Simulation summary

With HSE06, we obtain for orthorhombic TaMo (Pmmm) a calculated energy gap of 0.0 eV.
With PBEsol, we obtain for neutral In on the Ag site in orthorhombic Au3Ag2In (Pmmn) (24-atom cell) a density of electronic states g(E) within roughly 0.4 eV on either side of the Fermi level of 0.295 states/eV per atom.
With LDA, we obtain for Au2AgSn4 (R-3m) a density of electronic states g(E) within roughly 0.4 eV on either side of the Fermi level of 0.411 states/eV per atom.
Calculations on a neutral vanadium-site vacancy in tetragonal V2Ni9Ge (P4/mmm) (48-atom cell) with r²SCAN+rVV10 yield a density of electronic states g(E) within roughly 0.4 eV on either side of the Fermi level of 0.795 states/eV per atom, a spin polarization near the Fermi level of 11.34 %, a M_tot per cell of 1.175 μ_B and a maximum site-projected spin moment of 0.379 μ_B.
With r2SCAN, we obtain for hexagonal Ba4CaInAl5 (P-6m2) a cell length a of 6.041 Å and a lattice constant c of 10.91 Å.
Calculations on W substituting for Zr in Zr2InN (P63/mmc) (1 in 16) with HISS yield a density of electronic states g(E) within roughly 0.4 eV on either side of the Fermi level of 0.317 states/eV per atom.
With r2SCAN, we obtain for a (010) film of Ag5Sn (about 9 Å thick ({110} on the underlying cubic axes)) a density of electronic states g(E) within roughly 0.2 eV on either side of the Fermi level of 0.239 states/eV per atom.
With SCAN+rVV10, we obtain for rhombohedral BeZn3TeS3 (R3m) an electron effective mass m* of 0.27 m_e.
Calculations on a substitutional Zn impurity at the vanadium site in kagome-staircase nickel orthovanadate (1 in 4) with vdW-DF-cx yield a M_tot per cell of 9.014 μ_B and a maximum site-projected spin moment of 1.407 μ_B.
With GAM, we obtain for orthorhombic Hg2Zn3Se4Te(010) (Imm2) (8.4 Å film) an E_vac − E_VBM of 4.8 eV.
With PET-OMAD-S (machine-learned potential), we obtain for tetragonal SrMg4 (I4/m) (remark: without LO-TO splitting) a top zone-centre optical mode of 273 cm^-1.
Calculations on TiV3C2P2 (P3m1) with rev-vdW-DF2 yield a density of electronic states g(E) within roughly 0.4 eV on either side of the Fermi level of 0.404 states/eV per atom.
Calculations on Mo substituting for Cu in CuBS2 (I-42d) (1 in 10) with PBEsol yield a M_tot per cell of 1 μ_B and a maximum site-projected spin moment of 0.368 μ_B.
Calculations on monoclinic Ti2IrGe2 (C2/m) with r2SCAN yield a density of electronic states g(E) within roughly 0.4 eV on either side of the Fermi level of 0.585 states/eV per atom.
With r²SCAN+rVV10, we obtain for a substitutional Sb impurity at the Ta site (site 1 of 2) in trigonal Ta2WMoS8 (P3m1) (1 in 6) a substitutional energy of 5.2 eV.
Calculations on a (110)-cut slab of Ir2Co (about 9 Å thick ({100} on the underlying cubic axes)) with PBEsol yield a cell length a of 3.767 Å, a b-axis length of 10.87 Å, a mean distance to the closest neighbouring atom of 2.504 Å and a vertical height h between the lowest and highest atoms of 7.392 Å.
With WC, we obtain for cubic Ca6Mg2N(111) (Fm-3m) (5.9 Å film) a calculated energy gap of 0.0 eV.
With PBEsol, we obtain for Co2Al (I4/mcm) a density of electronic states g(E) within roughly 0.4 eV on either side of the Fermi level of 1.163 states/eV per atom, a spin polarization near the Fermi level of -58.69 % and a maximum site-projected spin moment of 1.122 μ_B.
Calculations on neutral Sb on the Pd site (site 3 of 3) in tetragonal La2Pd4Sb3As (P-4m2) (30-atom cell) with HISS yield a density of electronic states g(E) within roughly 0.4 eV on either side of the Fermi level of 0.333 states/eV per atom.
Calculations on the (110) surface of CoCu3Al (I4mm) (5.6 Å film) with SevenNet-0 (machine-learned potential) yield a surface energy of 1.5 J/m².
With HSE06, we obtain for a neutral Ba vacancy in BaSn2O3 (Pnna) (24-atom cell) a calculated widest DOS gap near the Fermi level EF of 1.441 eV and a calculated E_gap (HOMO-LUMO) of 0.000 eV.
With r2SCAN, we obtain for a substitutional Fe impurity at the In site in corundum-type diindium trioxide (1 in 16) a cell length a of 5.482 Å, a lattice constant c of 14.51 Å, a ⟨dNN⟩ (dopant site, 6-fold coordination) of 2.087 Å and a volume change per atom of -1.275 %.
With r2SCAN, we obtain for trigonal Mg2Pd3Sb (P-3m1) a heat of formation of -0.7 eV/atom.
Calculations on the (11-20) surface of MgScCu2Ga2 (P-3m1) (10.6 Å film) with LDA (remark: doubtful: it includes the strain energy of another functional's geometry) yield a surface energy of 1.6 J/m².
Experimentally, MgZnO2 (alloy, P63mc) has a band gap of 4.5 eV (film). Calculations on tetragonal MgZnO2(001) (I41/amd) (6.4 Å film) with HSEsol yield a calculated Eg (direct) of 4.285 eV.
Calculations on monoclinic Ca4S3OCl4 (C2) with HSE06+D3 yield a calculated energy gap of 2.1 eV.
Calculations on a substitutional Sn impurity at the Pb site (5-fold site) in monoclinic Cs3NaPb4 (P21/m) (1 in 16) with HSE06 (remark: doubtful: it includes the strain energy of another functional's geometry) yield a substitutional energy of 0.0 eV.
Calculations on a substitutional Pb impurity at the Tl site (6-fold site) in orthorhombic Nb2Tl5S4Cl9 (Immm) (1 in 10) with r2SCAN yield a cell length a of 7.105 Å, a b-axis length of 9.165 Å, a lattice constant c of 16.11 Å, a ⟨dNN⟩ (dopant site, 6-fold coordination) of 2.931 Å and a volume change per atom of -1.803 %.
Calculations on a (010)-cut slab of Y2ScRh3 (about 14 Å thick ({110} on the underlying cubic axes)) with r2SCAN (remark: doubtful) yield a density of electronic states g(E) within roughly 0.2 eV on either side of the Fermi level of 0.556 states/eV per atom.
With PET-OMat-S (machine-learned potential), we obtain for orthorhombic Ni5In3Sn2(110) (Cmcm) (7.9 Å film) a surface energy of 1.2 J/m².
With r2SCAN, we obtain for monoclinic LiHfZrN3 (C2/m) a ρ_calc of 7.571 g/cm^3, a mean distance to the closest neighbouring atom of 2.172 Å, a cell length a of 16.43 Å, a b-axis length of 3.228 Å, a lattice constant c of 5.600 Å and a cell angle beta (conventional cell) of 109.7 degrees.
Calculations on cubic Cu6InO8 (Fm-3m) with HSE06 yield a density of electronic states g(E) within roughly 0.4 eV on either side of the Fermi level of 0.325 states/eV per atom.